First-principles data

Formula & Space group & Case & Theory & Remark & Result & measured \\
\hline
(100) In₄Au surface & #12 & 6.0 Å thick film & DFT-PBEsol & - & surface energy 0.5 J/m² & - \\
AlGa₂ScO₆ & #146 & neutral vacant Al site (Va_{Al}), pure-element reservoirs, 40-atom supercell & r²SCAN+D3(BJ) & - & formation energy 12.9 eV & - \\
nickel germanide & - & (010) slab, thickness ≈ 10 Å & DFT-r2SCAN & - & density of states within about 0.2 eV of the Fermi level 0.393 states/eV per atom & - \\
(101̄0) Ga₃In₂AlAs₆ surface & #157 & 18.4 Å thick film & DFT-PBEsol & - & mean distance to the nearest neighbour 2.478 Å; distance between the film's outermost nuclei 16.88 Å; shortest distance between two atoms 2.425 Å & - \\
Li2CdPb & Fm-3m & Al substituting for Cd, 1 in 8 & DFT-PBEsol & doubtful & density of states within about 0.4 eV of the Fermi level 0.262 states/eV per atom & - \\
MoBiN₃ & #99 & - & DFT (LDA) & - & density of states within about 0.2 eV of the Fermi level 0.131 states/eV per atom & - \\
FeLaSr₂O₆ & #148 & Na dopant on a Sr site (Na_{Sr}), 1 of 6 replaced & DFT-PBE & - & lattice constant a 5.936 Å; lattice constant c 13.91 Å; mean distance from the doped site to its 6 nearest neighbours 2.552 Å; change in volume per atom -0.685 % & - \\
(112̄0) WC-type molybdenum mononitride surface & - & 4.3 Å thick film & DFT-PBE & - & density of states within about 0.2 eV of the Fermi level 0.757 states/eV per atom & - \\
Cd5SSe4 & R3m & - & SevenNet-l3i5 (machine-learned potential) & - & formation energy -0.6 eV per atom & - \\
(010) disilicon dinitride oxide surface & #36 & 5.5 Å thick film & DFT-PBEsol & - & surface energy 2.2 J/m² & - \\
(112̄0) theta-tantalum nitride surface & - & 8.8 Å thick film & LDA (VWN) & - & density of states within about 0.2 eV of the Fermi level 0.513 states/eV per atom & - \\
ordered Mg₀.₅Zn₀.₅O & #31 & Ag dopant on a Zn site (Ag_{Zn}), +1% biaxial strain in the (001) plane ({100} in the parent tetragonal cell), 1/8 doping & DFT-PBEsol & - & substitution energy 3.9 eV & - \\
PbF2 & Fm-3m & (111) surface, 3.5 Å film & DFT-PBE & - & surface energy 0.3 J/m² & - \\
(112̄0) CdSiN₂ surface & #160 & 9.4 Å thick film & SCAN & doubtful: it includes the strain energy of another functional's geometry & surface energy 0.4 J/m² & - \\
(112̄0) AgCo surface & #187 & 8.0 Å thick film & DFT-PBEsol & - & mean distance to the nearest neighbour 2.434 Å; distance between the film's outermost nuclei 7.079 Å; shortest distance between two atoms 2.213 Å & - \\
(101̄0) cinnabar-type cadmium telluride surface & - & 13.3 Å thick film & DFT-PBEsol & - & ionization energy 4.4 eV & CdTe (F-43m): ionisation energy = 5.8 eV \\
Sb2Te3 & Pnma & sheet, 2 layers & PBEsol+D3(BJ) & - & electron affinity 4.2 eV & - \\
MgS & P3m1 & neutral Mg vacancy (site 3 of 8), 64-atom cell, Mg-rich & optB86b-vdW & doubtful: it includes the strain energy of another functional's geometry & formation energy 6.1 eV & - \\
ordered AlTe₀.₅Se₀.₅ & #160 & 2D sheet, 1L & PBE+D3(BJ) & - & mean distance to the nearest neighbour 2.551 Å; height between the outermost atoms 5.025 Å; lattice constant a 3.900 Å & - \\
ordered K₀.₂Na₀.₈Cl & #12 & Li dopant on a Na site (Li_{Na}) (site 1 of 2), 1 of 12 replaced & DFT-r2SCAN & - & calculated widest gap near the Fermi level 5.896 eV; calculated gap between filled and empty levels 5.896 eV & - \\
(100) rutile titanium dioxide surface & - & 11.5 Å thick film & DFT-HSE06 & - & calculated smallest direct gap 3.657 eV & bulk TiO2 (rutile, P42/mnm): smallest direct gap = 3.2 eV \\
(110) CoFeReTi surface & #99 & 6.2 Å thick film & PET-OMat-S (machine-learned potential) & - & surface energy 2.4 J/m² & - \\
NiHI & #194 & - & DFT-PBE & - & volume 18 Å³ per atom & - \\
In2AlPAs2 & Cm & (010) surface, 4.2 Å film & DFT-r2SCAN & - & ionization energy 5.6 eV & - \\
β-BiI & C2/m & - & DFT-HSE06 & - & calculated widest gap near the Fermi level 1.003 eV; calculated gap between filled and empty levels 1.003 eV & band gap = 0.12 eV (at 316 K, by angle-resolved photoemission, on a single crystal) \\
beta-GaNi & - & Cd dopant on a Ga site (Cd_{Ga}), 1 of 16 replaced & DFT-PBE & - & density of states within about 0.4 eV of the Fermi level 0.477 states/eV per atom & - \\
RuHfSr₂O₆ & #87 & F dopant on an O site (F_{O}) (6-fold site), 4.17% F doping & DFT (LDA) & doubtful & density of states within about 0.4 eV of the Fermi level 0.350 states/eV per atom; spin polarisation near the Fermi level -49.20 %; net spin moment of the cell 6.985 μB & - \\
(001) alpha-cristobalite silica surface & - & 5.3 Å thick film & DFT-PBEsol & - & ionization energy 7.7 eV & SiO2 (amorphous): ionisation energy = 9.4 eV \\
(100) NbVO₄ surface & #44 & 3.9 Å thick film & DFT-PBEsol & - & ionization energy 4.0 eV & - \\
InKTe₂ & #140 & Pb dopant on an In site (Pb_{In}), 1 of 8 replaced & DFT-r2SCAN & doubtful: the moment doesn't fit the electron count, so bands are partly filled on this k-mesh & calculated widest gap near the Fermi level 0.731 eV; calculated gap between filled and empty levels 0.000 eV & - \\
W₃S₅Se & #8 & 2D sheet, 1L & r²SCAN+D3(BJ) & - & electron effective mass 0.31 electron masses & - \\
Pt₃IrSi₄ & #6 & Mn dopant on an Ir site (Mn_{Ir}), 1 of 4 replaced & DFT-PBE & - & substitution energy 0.6 eV & - \\